C$_{6}$H$_{7}$FO$_{3}$ [#1], under 4 GPa pressure | r2SCAN+D3(BJ) | volume 7 A^3/atom [measured: C6H7FO3 (P1) at ambient pressure: volume 8.39 Å³/atom (150 K, diffraction)]
CdRhCl$_{6}$ [#148] | MS0 | spectral reflectance at 589 nm 14.43 % | real refractive index (589 nm) 2.224 | optical constant k at λ = 589 nm 0.051 | real refractive index (193 nm) 1.061 | optical constant k at λ = 193 nm 0.796
CrGeF$_{4}$ [#15] | PBEsol (remark: not the ground state) | total magnetic moment per atom 0.7 μB/atom
ZrPd$_{2}$Cu [#139] | r2SCAN | volume 16 A^3/atom